{"formula": "Nb2AlC MAX phase", "case": "under 6 GPa pressure", "xc": "PBEsol", "a-axis lattice constant [Å]": 3.059, "c [Å]": 13.71, "density [g/cm3]": 6.719, "mean distance to the closest neighbouring atom [Å]": 2.320, "distance from carbon to the closest atom in its first coordination shell [Å]": 2.155, "longest C bond length in the first coordination shell [Å]": 2.155, "experiment": "Nb2AlC (P63/mmc) at ambient pressure: a = 3.107, c = 13.888 Å (X-ray diffraction), density 6.5 g/cm³ (theoretical density from lattice parameters)"}
{"formula": "rocksalt ScSb", "xc": "PBEsol", "a-axis lattice constant [Å]": 5.803, "density [g/cm3]": 5.667, "mean distance to the closest neighbouring atom [Å]": 2.901, "experiment": "a = 5.859 Å (NaCl type)"}
{"formula": "rocksalt SrTe", "sg": "Fm-3m, #225", "xc": "PBEsol", "a-axis lattice constant [Å]": 6.600, "density [g/cm3]": 4.973, "mean distance to the closest neighbouring atom [Å]": 3.300, "distance from tellurium to the closest atom in its first coordination shell [Å]": 3.300, "longest Te bond length in the first coordination shell [Å]": 3.300, "experiment": "a = 6.659 Å (rock-salt (B1)), density 4.83 g/cm³ (rock-salt)"}
{"formula": "hexagonal diamond Si", "xc": "PBEsol", "a-axis lattice constant [Å]": 3.826, "c [Å]": 6.326, "density [g/cm3]": 2.326, "mean distance to the closest neighbouring atom [Å]": 2.348, "distance from silicon to the closest atom in its first coordination shell [Å]": 2.348, "longest Si bond length in the first coordination shell [Å]": 2.366, "experiment": "a = 3.8, c = 6.28 Å (δ-Si, α-La type, decompressed from β-Si); Si (diamond type, Fd-3m): density 2.33 g/cm³"}
{"formula": "orthorhombic SiS2", "case": "biaxially strained by -1.2% in the (100) plane", "xc": "PBE+D3(BJ)", "a-axis lattice constant [Å]": 5.426, "b lattice parameter [Å]": 9.408, "c [Å]": 5.456, "density [g/cm3]": 2.199, "mean distance to the closest neighbouring atom [Å]": 2.137, "distance from sulfur to the closest atom in its first coordination shell [Å]": 2.137, "experiment": "SiS2 (Ibam): a = 5.564 Å (structure determination, on the paper's own axes); unstrained SiS2 (orthorhombic, Ibam): density 2.02 g/cm³"}
{"formula": "cassiterite (SnO2)", "case": "biaxially strained by -3% in the (001) plane", "xc": "PBEsol", "a-axis lattice constant [Å]": 4.628, "c [Å]": 3.291, "density [g/cm3]": 7.103, "mean distance to the closest neighbouring atom [Å]": 2.010, "distance from oxygen to the closest atom in its first coordination shell [Å]": 2.010, "longest O bond length in the first coordination shell [Å]": 2.073, "experiment": "unstrained SnO2 (cassiterite, P42/mnm): density 6.99 g/cm³ (pure material); unstrained SnO2 (rutile, P42/mnm): a = 4.737, c = 3.186 Å (298 K)"}
{"formula": "OsO2", "sg": "P42/mnm", "xc": "PBEsol", "a-axis lattice constant [Å]": 4.455, "c [Å]": 3.180, "density [g/cm3]": 11.69, "mean distance to the closest neighbouring atom [Å]": 1.946, "experiment": "a = 4.51, c = 3.19 Å (tetragonal), density 11.4 g/cm³ (rutile)"}
{"formula": "MgGeN2", "sg": "R3m, #160", "case": "biaxially strained by -1.5% in the (0001) plane", "xc": "PBEsol", "a-axis lattice constant [Å]": 3.152, "c [Å]": 16.30, "density [g/cm3]": 4.441, "mean distance to the closest neighbouring atom [Å]": 1.865, "strain along the (0001) plane normal [%]": 0.594, "experiment": "unstrained MgGeN2 (Pna21): density 4.41 g/cm³ (X-ray density, X-ray powder diffraction)"}
{"formula": "Ge2SiC", "sg": "P-4m2, #115", "case": "biaxially strained by -1.5% in the (001) plane", "xc": "r²SCAN", "a-axis lattice constant [Å]": 3.516, "c [Å]": 5.195, "density [g/cm3]": 4.792, "mean distance to the closest neighbouring atom [Å]": 2.132, "distance from germanium to the closest atom in its first coordination shell [Å]": 2.073, "longest Ge bond length in the first coordination shell [Å]": 2.311}
{"formula": "hcp Re", "sg": "P63/mmc", "xc": "PBEsol", "a-axis lattice constant [Å]": 2.751, "c [Å]": 4.444, "density [g/cm3]": 21.24, "mean distance to the closest neighbouring atom [Å]": 2.731, "distance from rhenium to the closest atom in its first coordination shell [Å]": 2.731, "longest Re bond length in the first coordination shell [Å]": 2.751, "experiment": "a = 2.76, c = 4.46 Å (hcp, 298 K), density 21.02 g/cm³ (given as specific gravity)"}
{"formula": "Ta2CuAl5", "sg": "P4/mmm, #123", "xc": "r²SCAN", "a-axis lattice constant [Å]": 3.804, "c [Å]": 8.547, "density [g/cm3]": 7.523, "mean distance to the closest neighbouring atom [Å]": 2.690}
{"formula": "galena (PbS)", "sg": "Fm-3m, #225", "case": "under 3 GPa pressure", "xc": "PBEsol", "a-axis lattice constant [Å]": 5.812, "density [g/cm3]": 8.094, "mean distance to the closest neighbouring atom [Å]": 2.906, "distance from sulfur to the closest atom in its first coordination shell [Å]": 2.906, "longest S bond length in the first coordination shell [Å]": 2.906, "volumetric strain [%]": -4.531, "experiment": "PbS (galena, Fm-3m) at ambient pressure: density 7.6 g/cm³; PbS (rock salt, Fm-3m) at ambient pressure: a = 5.95 Å"}
{"formula": "wurtzite AlN", "sg": "P6_3mc, #186", "xc": "PBEsol", "a-axis lattice constant [Å]": 3.115, "c [Å]": 4.989, "density [g/cm3]": 3.248, "mean distance to the closest neighbouring atom [Å]": 1.893, "average bond length from Al to its 4 closest atoms [Å]": 1.896, "experiment": "a = 3.112, c = 4.981 Å (wurtzite), density 3230 kg/m³ (wurtzite, 300 K)"}
{"formula": "cubic BaSnO3", "sg": "Pm-3m", "case": "at 5 GPa", "xc": "PBEsol", "a-axis lattice constant [Å]": 4.086, "density [g/cm3]": 7.399, "mean distance to the closest neighbouring atom [Å]": 2.212, "distance from oxygen to the closest atom in its first coordination shell [Å]": 2.043, "longest O bond length in the first coordination shell [Å]": 2.043, "volumetric strain [%]": -2.985, "experiment": "BaSnO3 (Pm-3m) at ambient pressure: a = 4.13 Å (powder XRD); BaSnO3 (cubic, Pm-3m) at ambient pressure: density 7.24 g/cm³ (298 K)"}
{"formula": "zircon-type LuPO4", "sg": "I41/amd", "xc": "PBEsol", "a-axis lattice constant [Å]": 6.795, "c [Å]": 5.952, "density [g/cm3]": 6.524, "mean distance to the closest neighbouring atom [Å]": 1.665, "average bond length from P to its 4 closest atoms [Å]": 1.548, "experiment": "a = 6.785, c = 5.947 Å (xenotime, single crystal, single-crystal X-ray diffraction), density 6.5 g/cm³ (single crystal, Ce-activated)"}
{"formula": "TiSiO4", "sg": "I-4m2", "case": "+1.2% uniaxial strain along [110]", "xc": "PBEsol", "a-axis lattice constant [Å]": 3.610, "c [Å]": 9.300, "density [g/cm3]": 3.834, "mean distance to the closest neighbouring atom [Å]": 1.801, "distance from titanium to the closest atom in its first coordination shell [Å]": 1.895, "longest Ti bond length in the first coordination shell [Å]": 2.019}